First-principles data

AgScRb2F6 [No. 225], neutral missing Rb atom, 30-atom cell / PBEsol / calculated maximum gap around the Fermi energy: 3.744 eV / calculated electronic gap between occupied and empty levels: 0.000 eV
monoclinic lanthanum tantalate, C-for-O substitution (site 3 of 4), 6.25% C / RS-DDH / calculated maximum gap around the Fermi energy: 2.728 eV / calculated electronic gap between occupied and empty levels: 2.728 eV / net μ_spin per cell: 2 μ_B / largest on-site spin moment: 0.713 μ_B
orthorhombic barium metaplumbate / B1WC / calculated maximum gap around the Fermi energy: 0.713 eV / calculated electronic gap between occupied and empty levels: 0.713 eV
Ge2VF8 [C2/m], neutral F vacancy (next to 1 Ge), 33-atom cell / HSE06+D3(BJ) (remark: doubtful) / calculated maximum gap around the Fermi energy: 1.446 eV
Al2SrGe2O8 [No. 147], S-for-O substitution (2-fold site), 1 in 24 / HSE06 / calculated maximum gap around the Fermi energy: 4.061 eV / calculated electronic gap between occupied and empty levels: 4.061 eV
WMoSe3Te [Pmm2] / B1WC / calculated maximum gap around the Fermi energy: 1.399 eV / calculated electronic gap between occupied and empty levels: 1.399 eV
GeSi4O10 [F222], neutral Si vacancy, 30-atom cell / GW (G0W0@r2SCAN) / calculated maximum gap around the Fermi energy: 8.050 eV / calculated electronic gap between occupied and empty levels: 8.050 eV
In6AlP7 [Cm] / HSE06 / calculated maximum gap around the Fermi energy: 1.667 eV / calculated electronic gap between occupied and empty levels: 1.667 eV
AuNaI4O12 [No. 1], Ti-for-I substitution (site 2 of 4), 1 in 8 / PBEsol (remark: doubtful) / calculated maximum gap around the Fermi energy: 1.304 eV [experiment: undoped AuNaI4O12 (P1): band gap 2.6 eV]
Ca6TiO8 [Fm-3m], neutral Ca vacancy, 30-atom cell / HSE06 / calculated maximum gap around the Fermi energy: 3.481 eV / calculated electronic gap between occupied and empty levels: 0.447 eV / net μ_spin per cell: 2 μ_B / largest on-site spin moment: 0.439 μ_B
CdZn5S2Se4 [P3m1], neutral S vacancy (next to 3 Cd and 1 Zn), 36-atom cell / HSE06 / calculated maximum gap around the Fermi energy: 2.310 eV / calculated electronic gap between occupied and empty levels: 2.310 eV
Be2Ge2PAs3 [C2], In substituting for Ge, 12.5% In / HSE06 / calculated maximum gap around the Fermi energy: 1.035 eV / calculated electronic gap between occupied and empty levels: 0.000 eV